DFT results

With HSE06, we obtain for the (001) surface of Pd2Al (I4/mmm) (14.8 Å film) a calculated VBM–CBM gap of 0.00 eV.
Calculations on monoclinic Cd2Zn4SSe5 (#8) with GW (G0W0@r²SCAN) yield a calculated VBM–CBM gap of 2.11 eV.
With HISS, we obtain for the (110) facet of tetragonal protactinium(IV) chloride (PaCl4) (#141) (d_slab = 11.7 Å) a calculated VBM–CBM gap of 3.25 eV.
Calculations on hexagonal Sc3RuCoAl4 (#174) with r²SCAN+rVV10 yield a calculated VBM–CBM gap of 0.00 eV.
Calculations on a thin film exposing the (100) face of Au3CuIn (film thickness ~8 Å, plane indexed on the ordered lattice, Ga replacing the outermost In atoms) with HSE06 yield a calculated VBM–CBM gap of 0.00 eV.
With HISS, we obtain for the (11-20) facet of rhombohedral ScCuOS (#166) (d_slab = 3.6 Å) a calculated VBM–CBM gap of 2.93 eV.
Calculations on K4OBr2 (I4/mmm) with r2SCAN yield a calculated VBM–CBM gap of 1.41 eV.
With HISS, we obtain for Fr2HgF2Cl2 (I4/mmm) a calculated VBM–CBM gap of 4.39 eV.
Calculations on the (100) surface of WZnAl2 (I-4m2) (9.2 Å film) with SCAN+rVV10 yield a calculated VBM–CBM gap of 0.00 eV.
With PBE0, we obtain for Cs3KH4S2Se2 (P1) a calculated VBM–CBM gap of 4.55 eV.
Calculations on a two-dimensional structure of orthorhombic TiGeTe4 (#36) (1-layer) with HSE06+D3(BJ) yield a calculated VBM–CBM gap of 1.05 eV.
Calculations on orthorhombic ordered Cs2Cd0.5Hg0.5Te2 (#23) with PBEsol yield a calculated VBM–CBM gap of 1.71 eV.
With r²SCAN+SOC, we obtain for the (10-10) facet of hexagonal Ca5ZnPb3 (#193) (d_slab = 8.1 Å) a calculated VBM–CBM gap of 0.00 eV.
Calculations on orthorhombic NiCu5Al6 (#65) with HSE06 yield a calculated VBM–CBM gap of 0.00 eV.
Calculations on monoclinic RbKAgP (#11) with CAM-B3LYP yield a calculated VBM–CBM gap of 4.26 eV.
Calculations on the (11-20) surface of NaFeH3 (P63/mmc) (10.0 Å film) with HSE06 (remark: doubtful: the run may have ended in a false, metastable or unconverged electronic or spin state) yield a calculated VBM–CBM gap of 0.00 eV.
Calculations on tetragonal RbAgCdSe2 (#119) with HSE06 yield a calculated VBM–CBM gap of 1.57 eV.
With HSE06, we obtain for monoclinic ordered MnCo4Al1.5In1.5 (#6) a calculated VBM–CBM gap of 0.00 eV.
Calculations on molybdenum (Mo) with LDA yield a calculated VBM–CBM gap of 0.00 eV. Experiment gives Mo (Im-3m) a band gap of 0 eV (a metal, no gap).
Calculations on a two-dimensional structure of hexagonal WSTe (#186) (4L) with optB88-vdW yield a calculated VBM–CBM gap of 0.00 eV.
Calculations on orthorhombic ordered K0.5Li0.5AgI2 (#23) with HSE06 yield a calculated VBM–CBM gap of 2.65 eV.
With r2SCAN, we obtain for tetragonal CaPdIn6 (#123) a calculated VBM–CBM gap of 0.00 eV.
With SOGGA, we obtain for the (10-10) facet of trigonal Cu4Zn3Al2 (#164) (d_slab = 14.3 Å) a calculated VBM–CBM gap of 0.00 eV.
With PBEsol, we obtain for monoclinic Y2GaSnGe (#8) a calculated VBM–CBM gap of 0.00 eV.